Simulation summary

GW (G0W0@PBE) run on Sr2CaO3 (P-3m1, #164) finished: calculated band gap E_g = 5.03 eV
DFT-r2SCAN run on ZrTiPt2Si2 (P-4m2, #115), -0.8% biaxial strain in the (100) plane finished: calculated band gap E_g = 1.16 eV
TM run on BaSr2Mg2O5 (C2/m, #12) finished: calculated band gap E_g = 2.98 eV
HISS run on AuIn4 (Ccce, #68) finished: calculated band gap E_g = 0.00 eV
DD-r2SCANH run on r-BN finished: calculated band gap E_g = 6.40 eV [experiment: optical gap 5.95 eV (3-layer polytype, 8 K, micro-photoluminescence)]
DFT-HSE06 run on ZnS (P6_3mc, #186), +0.5% uniaxial strain along [1-100] finished: calculated band gap E_g = 3.26 eV [experiment: unstrained ZnS (F-43m): band gap 3.7 eV (295 K, optical transmission)]
DFT (LDA) run on CsTiO6Cl (P312, #149), +2.4% biaxial strain in the (0001) plane, other dimensions held finished: calculated band gap E_g = 0.96 eV
PBE0 run on CsKYInCl6 (R3, #146) finished: calculated band gap E_g = 5.08 eV
DFT (LDA) run on ScGaAlN3 (I4mm, #107) finished: calculated band gap E_g = 0.64 eV
DFT-HSE06 run on Y2SiSe (P4/mmm, #123), on the lattice of Sc2SiSe finished: calculated band gap E_g = 0.00 eV
DFT (LDA) run on LiZnSeCl (R3m) finished: calculated band gap E_g = 1.88 eV
DFT-PBEsol run on RhPdNi2Ge2 (P4mm) finished: calculated band gap E_g = 0.00 eV
HSE06+D3(BJ) run on Al4TeSe2S (Pm, #6) finished: calculated band gap E_g = 1.60 eV
DFT-HSE06 run on Mg2Cd3S5 (R3m, #160), at 0.5 GPa finished: calculated band gap E_g = 2.74 eV
TASK run on Lu4N2S2Se (C2/m) finished: calculated band gap E_g = 2.35 eV
DFT-HSE06 run on BeCN2 (I-42d), at 3 GPa finished: calculated band gap E_g = 5.72 eV
r2SCAN+D4 run on Se2Br (C2/m, #12), on the lattice of Se2Cl finished: calculated band gap E_g = 0.85 eV
DFT-HSE06 run on Ba2GeO4 (I4/mmm, #139), +2% uniaxial strain along [001] finished: calculated band gap E_g = 4.13 eV
WC run on rock-salt ZrN (Fm-3m) finished: calculated band gap E_g = 0.00 eV [experiment: band gap 0 eV (NaCl type, a metal, no gap)]
PBEsol0 run on Pb7S3Se4 (R3m, #160) finished: calculated band gap E_g = 1.09 eV
DFT-HSE06 run on Ge2CN4 (Aea2, #41) finished: calculated band gap E_g = 5.08 eV
DFT-HSE06 run on NaScAg2Cl6 (R3, #146) finished: calculated band gap E_g = 4.53 eV
DFT-PBEsol run on LaRu2Ga3 (P6/mmm) finished: calculated band gap E_g = 0.00 eV
B3LYP+SOC run on Ba3Al2MoO9 (P-3m1, #164) finished: calculated band gap E_g = 3.60 eV
MN12-SX run on Cs2MgCl4 (I4/mmm) finished: calculated band gap E_g = 5.50 eV
SCAN0 run on KCaCoH6 (F-43m, #216) finished: calculated band gap E_g = 5.81 eV
B3LYP run on Cs2Al2As2S (C2/m, #12), at 4 GPa finished: calculated band gap E_g = 2.87 eV
DFT-PBEsol run on CaIrSi3 (I4mm, #107) finished: calculated band gap E_g = 0.00 eV [experiment: band gap 0 eV (a metal, no gap)]
DFT-r2SCAN run on chalcopyrite MgSiN2 (I-42d), +1.5% uniaxial strain along [110] finished: calculated band gap E_g = 4.08 eV [experiment: unstrained MgSiN2 (wurtzite-type superstructure, orthorhombic, Pna21): band gap 5.6 eV (powder, X-ray absorption and emission spectroscopy)]
GW (G0W0@r2SCAN) run on Mg3ZnO4 (Pm-3m, #221), -1.5% uniaxial strain along [111] finished: calculated band gap E_g = 4.97 eV
WC run on GaB2NAs2 (P3m1) finished: calculated band gap E_g = 0.00 eV
DFT-HSE06 run on C (R-3m, #166), +2.4% uniaxial strain along [0001] finished: calculated band gap E_g = 0.00 eV [experiment: unstrained C (phase not stated): band gap 5.47 eV (indirect)]